First-principles data

γ-CsPbI3 (Pnma), (010) surface, 7.3 Å film / HSEsol / computed minimum vertical band gap: 3.538 eV
beryllium zinc oxide Be3ZnO4 (No. 38) / HSE06@PBE / computed widest DOS gap near the Fermi level EF: 5.464 eV / computed ε(lowest unoccupied) − ε(highest occupied): 5.464 eV
TiCrN2 (P4/mmm), (110) surface, 6.3 Å film / r²SCAN / workfunction: 3.31 eV
SrGa4 intermetallic (No. 139) / PBEsol+D3(BJ) / electronic density of states near the Fermi level (within about 0.4 eV): 0.266 states/eV per atom
wurtzite zinc(II) selenide (No. 186) / revPBE+D3(BJ) / computed band gap Eg: 1.33 eV [measured: band gap 2.83 eV (wurtzite, 300 K, direct)]
WSSe (No. 44), 2D sheet, 2L / r2SCAN+rVV10 (remark: doubtful) / conduction-band effective mass: 0.62 m_e
Zn3MoN4 (Pmn21) / PBEsol (remark: doubtful) / conduction-band effective mass: 1.49 m_e
willemite-II silicon nitride (No. 220), neutral nitrogen vacancy (VN), N-rich environment, 28 atoms per supercell / PET-OMat-S (machine-learned potential) / formation energy E_f: 4.53 eV
platinum telluride PtTe (No. 166) / WC / electronic density of states near the Fermi level (within about 0.2 eV): 0.479 states/eV per atom / mean magnitude of the group velocity on the Fermi surface: 7.600 10⁵ m/s
Ca6As3BrCl2 (No. 157) / PBEsol / mean atomic volume: 29.7 Å^3/atom
Al2Ga4P3As3 (No. 1) / PBEsol / average distance between Ga and its 4 nearest neighbours: 2.405 Å
HfSiC2 (P3m1), N substituting for C (next to 1 Hf and 3 Si), 1 in 18 / MACE-MPA-0 (machine-learned potential) (remark: doubtful: it relaxed to a cell whose proportions differ from the given one's by over 8%) / ΔE_sub: -1.61 eV
Al3PAs2 (Imm2) / PW91 / computed minimum vertical band gap: 1.638 eV
zirconium vanadium nitride ZrV2N3 (No. 164), (10-10) face, d_slab = 7.8 Å / r²SCAN / nearest-neighbor distance averaged over all atoms: 1.978 Å / z_max − z_min of the slab's atomic positions: 6.705 Å / shortest interatomic contact: 1.857 Å
InBi (indium bismuthide) (No. 71) / r²SCAN / computed band gap Eg: 0.00 eV
InGa2P3 (I-4m2), neutral In vacancy, 30-atom cell / LDA (remark: doubtful: the moment doesn't fit the electron count, so bands are partly filled on this k-mesh) / computed widest DOS gap near the Fermi level EF: 0.794 eV / computed ε(lowest unoccupied) − ε(highest occupied): 0.000 eV
Fe2Se3O9 (No. 176), neutral interstitial oxygen (O_i), 28 atoms per supercell / PBEsol (remark: not the ground state) / total spin magnetic moment of the cell: 20 Bohr magnetons / maximum atom-resolved spin moment: 3.949 Bohr magnetons
sinoite (disilicon dinitride oxide), gallium-on-silicon substitution (GaSi), 1 of 12 replaced / PBE (remark: doubtful: the moment doesn't fit the electron count, so bands are partly filled on this k-mesh) / computed widest DOS gap near the Fermi level EF: 4.593 eV / computed ε(lowest unoccupied) − ε(highest occupied): 0.000 eV
tantalum niobium nitride TaNbN (No. 157), neutral tantalum vacancy (VTa), 27 atoms per supercell, pure elements as reference / r²SCAN / formation energy E_f: 2.72 eV
Zn5S3Se2 (No. 8), neutral sulfur on the selenium site (SSe) (site 1 of 2), 30 atoms per supercell, pure elements as reference / PBE / formation energy E_f: -0.24 eV
fcc titanium / revTPSS / electronic density of states near the Fermi level (within about 0.4 eV): 1.663 states/eV per atom / isotropically averaged Drude plasma energy: 5.725 eV / direction-averaged ρλ: 5.618 10⁻¹⁶ Ω m² [measured: Ti (P63/mmc): plasma energy 2.52 eV (Drude fit by eye to infrared optical constants)]
Cr (chromium metal) (No. 229), (001) face, d_slab = 9.8 Å / vdW-DF2 (remark: doubtful) / workfunction: 3.51 eV [measured: Cr (bcc, Im-3m): work function 4.6 eV]
Hf2CN(11-20) slab (No. 166), d_slab = 6.4 Å / PBEsol / workfunction: 3.46 eV
tetragonal SrHfO3 (I4/mcm), N substituting for O (6-fold site), 1 in 18 / PBEsol / a-axis lattice constant: 5.704 Å / unit cell dimension c: 8.311 Å / avg. dopant–NN distance (2 neighbors): 2.116 Å / volumetric strain based on volume per atom: 0.624 %
Ta2O5 (tantala) (No. 65), (010) face, d_slab = 19.5 Å / HSE06@PBE / ionization potential: 6.82 eV
CoPdGe2 (P21), (100) surface, 14.3 Å film / PBEsol / workfunction: 4.73 eV
In4TeSe2S (No. 160), neutral sulfur vacancy (VS), 32 atoms per supercell, pure elements as reference / MACE-MPA-0 (machine-learned potential) (remark: doubtful: it includes the strain energy of another functional's geometry) / formation energy E_f: 1.96 eV
nickel tin antimonide Ni3Sn2Sb2 (No. 12), (110) face, d_slab = 11.3 Å / LDA / surface energy per unit area: 1.09 J/m^2
CoNiRu intermetallic (No. 44) / LDA / electronic density of states near the Fermi level (within about 0.2 eV): 1.248 states/eV per atom / mean magnitude of the group velocity on the Fermi surface: 2.532 10⁵ m/s
WZ indium(III) phosphide(11-20) slab, d_slab = 4.1 Å / CHGNet 0.3.0+D3(BJ) (machine-learned potential) / surface energy per unit area: 0.39 J/m^2 [measured: InP (F-43m): surface energy 0.86 J/m² ((110) face, fracture surface energy)]
gallium aluminum antimonide Ga2AlSb3 (No. 156), (11-20) face, d_slab = 6.6 Å / HSE06@PBE / computed band gap Eg: 0.59 eV
cadmium thiogallate (CdGa2S4) / PBE0@PBE / computed widest DOS gap near the Fermi level EF: 3.707 eV / computed ε(lowest unoccupied) − ε(highest occupied): 3.707 eV [measured: band gap 3.44 eV (single crystal, photoelectric measurements)]